Simulation summary

With PBE, we obtain for Mo1 Ni1 Si1 (space group #216) a volume of 14.7 Å³ per atom.
Calculations on SbPt7 (space group Fm-3m) with GFN1-xTB (tight binding) yield a volume of 15.8 Å³ per atom.
With PBE, we obtain for Cd2 S1 Se1 (space group #160) a volume of 27.9 Å³ per atom.
With Tersoff (force field), we obtain for O2 Si1 (space group #180) a volume of 14.3 Å³ per atom. In the lab, it shows a volume of 13.23 Å³/atom (diffraction).
Calculations on Fe1 Mn2 Pt1 Zn4 (space group #47) (-1% uniaxial strain along [100]) with PET-OMat-S (machine-learned potential) yield a volume of 13.8 Å³ per atom.
Calculations on Cl4 Hf1 (space group #13) (+1% uniaxial strain along [100]) with PET-MAD-S 1.6+D3(BJ) (machine-learned potential) yield a volume of 27.3 Å³ per atom. When unstrained Cl4 Hf1 (P2/c) is measured, the volume is 27.35 Å³/atom (diffraction).
With r²SCAN, we obtain for LiCaGa (space group P-6m2) (-1.6% biaxial strain in the (0001) plane) a volume of 22.7 Å³ per atom.
With r²SCAN, we obtain for Nb1 W3 (space group #225) a volume of 16.4 Å³ per atom.